Computed values

r²SCAN gives NiCo<sub>2</sub>Sn<sub>2</sub> (P3m1) a V/N of 15.1 Å3/atom. SCAN gives AuGaSn (F-43m) (remark: doubtful: it includes the strain energy of another functional's geometry) a formation energy of -0.22 eV per atom. PBEsol predicts that ordered Ga<sub>0.2</sub>Al<sub>0.8</sub>As (Cm) (remark: doubtful) has an average electron effective mass of 0.32 m0. WC gives Cs<sub>2</sub>LiAlCl<sub>6</sub> (Fm-3m) a V/N of 24.9 Å3/atom. PBEsol gives NaSr<sub>2</sub>SbO (P4/mmm) a direction-averaged hole mass m<sub>h</sub> (harmonic mean) of 0.118 m0, an arithmetic mean of the Voigt and Reuss shear moduli of 38.22 GPa, an E<sub>Hill</sub> of 91.25 GPa, an elastic tensor component C<sub>11</sub> of 103.8 GPa and an elastic tensor component C<sub>12</sub> of 27.76 GPa. LDA predicts that BaIn<sub>2</sub> (Imma) (+1.5% biaxial strain in the (001) plane, other dimensions held) has a density of states within about 0.2 eV of the Fermi energy of 0.235 states/eV per atom. Measurements on Lu2V2O7 (Fd-3m) at ambient pressure find a = 9.933 Å (X-ray diffraction). r²SCAN gives pyrochlore Lu<sub>2</sub>V<sub>2</sub>O<sub>7</sub> (at 9 GPa) a lattice constant a of 9.775 Å, a density of 8.018 g/cm3, a mean nearest-neighbor separation of 1.965 Å, a minimum first-shell coordination distance d<sub>min</sub> of Lu of 2.116 Å, a distance from Lu to its farthest first-shell neighbor of 2.116 Å and a relative change in volume ΔV/V<sub>0</sub> of -3.701 %. HISS gives wolframite InTaO<sub>4</sub> (-1% uniaxial strain along [010]) a theoretical E<sub>gap</sub> of 6.21 eV. AM05 predicts that CaLa2Ir (R3m) (at 6 GPa) has a V/N of 29.9 Å3/atom. MACE-MPA-0+D3(BJ) (machine-learned potential) gives ScOBr (C2/m) a formation energy of -3.02 eV per atom. WC predicts that CdNbNi<sub>2</sub> (P4/mmm) has a density of states within about 0.2 eV of the Fermi energy of 0.715 states/eV per atom. LDA predicts that Ru5Ag3 (Amm2) (remark: doubtful: it includes the strain energy of another functional's geometry) has a formation energy of 0.58 eV per atom. HSE06 gives ordered AgSn<sub>0.5</sub>Ge<sub>0.5</sub>Br<sub>3</sub> (R3) a theoretical minimum direct band gap of 3.664 eV. TASK gives AuPbCl3 (Pm) a theoretical minimum direct band gap of 4.665 eV. When ZnS (4-layer polytype, P63mc) is measured, the volume is 19.81 Å³/atom (diffraction). r²SCAN gives ZnS (P3m1) a V/N of 19.6 Å3/atom. PET-MAD-S 1.6 (machine-learned potential) gives Cu4S3O (I-42m) (remark: without LO-TO splitting) a highest-frequency Γ mode without LO–TO splitting of 406 cm⁻¹. PBEsol predicts that MoFe<sub>8</sub> (I4/mmm) (remark: doubtful) has a magnetic moment of 1.81 μB/atom. PBEsol+DMFT predicts that ordered LaRuSi<sub>0.75</sub>Ge<sub>0.25</sub> (I4mm) (at 1.5 GPa) has a theoretical E<sub>gap</sub> of 0.00 eV. SCAN+rVV10 predicts that YTiRu<sub>2</sub> (P4/mmm) has a V/N of 16.7 Å3/atom. BEEF-vdW gives IrRhIn<sub>2</sub> (Fm-3m) a formation energy of -0.23 eV per atom. PET-OMat-S (machine-learned potential) gives Sc<sub>4</sub>InYN<sub>6</sub> (C2/m) an incompressibility of 178 GPa. HSE06 predicts that Nb7W (I4/mmm) has a theoretical E<sub>gap</sub> of 0.00 eV. r²SCAN gives LaPbO2Br (I4mm) (+2% biaxial strain in the (001) plane) a V/N of 22.7 Å3/atom. r²SCAN predicts that CaMg<sub>3</sub>Ta<sub>2</sub>N<sub>6</sub> (P1) (remark: without LO-TO splitting) has a highest-frequency Γ mode without LO–TO splitting of 882 cm⁻¹. PBEsol predicts that ZrScV<sub>10</sub> (C2/m) has a lowest zone-centre optic mode frequency (negative when imaginary) of -112.3 cm⁻¹. PBEsol predicts that ZnMoN2 (P63mc) (+2% biaxial strain in the (10-10) plane) has a V/N of 10.7 Å3/atom. MACE-MPA-0 (machine-learned potential) predicts that L12 NbRu3 (Pm-3m) has a V/N of 15.1 Å3/atom. PET-OMat-S (machine-learned potential) predicts that In<sub>3</sub>GaAs<sub>3</sub>Bi (R3m) has a V/N of 30.6 Å3/atom. LDA gives ScTi<sub>2</sub>N (Cmmm) a density of states within about 0.2 eV of the Fermi energy of 0.845 states/eV per atom and an average electron speed at the Fermi level of 2.734 10⁵ m/s. rVV10 predicts that HgSnSe (Cmme) has a lowest zone-centre optic mode frequency (negative when imaginary) of -46.01 cm⁻¹. r²SCAN gives Li3Lu2ScPt3Sn3 (Imm2) a formation energy of -0.99 eV per atom. rMS-RPBEl predicts that MgGa<sub>2</sub>S<sub>4</sub> (Cmcm) has a theoretical E<sub>gap</sub> of 0.31 eV.